{"compound": "B2 AlCo", "system": "at 20 GPa", "method": "SevenNet-0 (machine-learned potential)", "remark": "without LO-TO splitting", "highest phonon wavenumber at q = 0 (without LO–TO splitting) [cm⁻¹]": 335}
{"compound": "CsPbCl2Br", "space_group": "P4/mmm", "system": "-3% uniaxial strain along [100]", "method": "SevenNet-l3i5 (machine-learned potential)", "remark": "without LO-TO splitting", "highest phonon wavenumber at q = 0 (without LO–TO splitting) [cm⁻¹]": 144}
{"compound": "PdCoRuSi6", "space_group": "I4mm", "method": "MACE-MPA-0 (machine-learned potential)", "remark": "without LO-TO splitting", "highest phonon wavenumber at q = 0 (without LO–TO splitting) [cm⁻¹]": 353}
{"compound": "NiCo2Fe", "space_group": "P4/mmm", "method": "MACE-MPA-0 (machine-learned potential)", "remark": "without LO-TO splitting", "highest phonon wavenumber at q = 0 (without LO–TO splitting) [cm⁻¹]": 239}
{"compound": "Sb2SSeTe", "system": "sheet, +1.5% biaxial strain in its plane", "method": "GGA-PBE", "remark": "without LO-TO splitting", "highest phonon wavenumber at q = 0 (without LO–TO splitting) [cm⁻¹]": 225}
{"compound": "Ti2ZrPb3O9", "space_group": "Cm", "method": "r²SCAN", "remark": "without LO-TO splitting", "highest phonon wavenumber at q = 0 (without LO–TO splitting) [cm⁻¹]": 808}
{"compound": "Co2LaBO6", "space_group": "R32", "method": "MACE-MPA-0 (machine-learned potential)", "remark": "without LO-TO splitting", "highest phonon wavenumber at q = 0 (without LO–TO splitting) [cm⁻¹]": 1005}
{"compound": "Sn2NiPdAg4", "space_group": "P-4m2", "method": "PET-OMat-S (machine-learned potential)", "remark": "doubtful: it relaxed to a cell whose proportions differ from the given one's by over 8%; without LO-TO splitting", "highest phonon wavenumber at q = 0 (without LO–TO splitting) [cm⁻¹]": 173}
{"compound": "KI", "space_group": "P6_3/mmc", "system": "at 2 GPa", "method": "PBE+D3(BJ)", "remark": "without LO-TO splitting", "highest phonon wavenumber at q = 0 (without LO–TO splitting) [cm⁻¹]": 167, "lab value": "KI (Fm-3m): highest zone-centre phonon = 101 cm⁻¹ (film, far-infrared transmission)"}
{"compound": "MoCrTa2P4", "space_group": "Pm", "method": "PET-OMat-S (machine-learned potential)", "remark": "without LO-TO splitting", "highest phonon wavenumber at q = 0 (without LO–TO splitting) [cm⁻¹]": 423}
{"compound": "PtMnGeSi", "space_group": "P2_1", "method": "PET-OMat-S (machine-learned potential)", "remark": "without LO-TO splitting", "highest phonon wavenumber at q = 0 (without LO–TO splitting) [cm⁻¹]": 395}
{"compound": "S", "space_group": "P3_221", "system": "uniaxially strained by +3% along [1-100]", "method": "PBE+D3(BJ)", "remark": "without LO-TO splitting", "highest phonon wavenumber at q = 0 (without LO–TO splitting) [cm⁻¹]": 462, "lab value": "unstrained S (orthorhombic (rhombic), Fddd): highest zone-centre phonon = 473 cm⁻¹ (polycrystal, 300 K, Raman-active Ag internal mode, Raman scattering)"}